First-principles data

ordered Ge0.25Si0.75 (P2/m, no. 10); GFN1-xTB (tight binding) (remark: without LO-TO splitting); top optical phonon 443 cm⁻¹ [experiment: Ge0.25Si0.75 (diamond-type random alloy, Fd-3m): highest zone-centre phonon = 502 cm⁻¹ (film, 300 K, Raman scattering)]
SnSiO3 (R32, no. 155); SevenNet-0 (machine-learned potential) (remark: without LO-TO splitting); top optical phonon 750 cm⁻¹